Lattice constant a, by material and method

YP (Fm-3m)
- lab: 5.652 Å (diffraction)
- calculated, DFT (PBEsol): 5.603 Å

DyCu2Si2 (I4/mmm)
- lab: 3.965 Å (ThCr2Si2 type, powder, 300 K, X-ray diffraction)
- calculated, DFT (PBEsol): 3.925 Å

ZrCl3 (P63/mcm)
- lab: 6.36 Å (β-TiCl3 type, X-ray diffraction)
- calculated, DFT (PBEsol): 6.722 Å
- calculated, DFT (PBE): 7.26 Å
- calculated, PBE+D3(BJ): 6.331 Å
- calculated, hybrid DFT (HSE06): 7.171 Å
- calculated, DFT (LDA): 6.171 Å

Ta2N (P-3m1)
- lab: 3.048 Å (Mo2C type, pseudohexagonal)
- calculated, DFT (PBEsol): 3.079 Å
- calculated, DFT (PBE): 3.104 Å

TiFeSn (F-43m)
- lab: 6.33 Å (diffraction)
- calculated, DFT (PBE): 6.037 Å

Ba2Cu3O4Cl2 (I4/mmm)
- lab: 5.514 Å (polycrystal, 298 K, XRD Rietveld refinement)
- lab: 5.517 Å (diffraction)
- lab: 5.519 Å (single crystal, single-crystal X-ray diffraction)
- calculated, DFT (PBE): 5.542 Å
- calculated, DFT (LDA): 5.41 Å
- calculated, DFT (PBEsol): 5.467 Å
- calculated, PBE0: 5.507 Å
- calculated, hybrid DFT (HSE06): 5.508 Å

Ag6GeSO8 (I41/amd)
- lab: 7.149 Å (diffraction)
- calculated, DFT (r2SCAN): 6.978 Å

Cs3AuO (P63/mmc)
- lab: 7.83 Å (X-ray diffraction)
- calculated, DFT (r2SCAN): 7.864 Å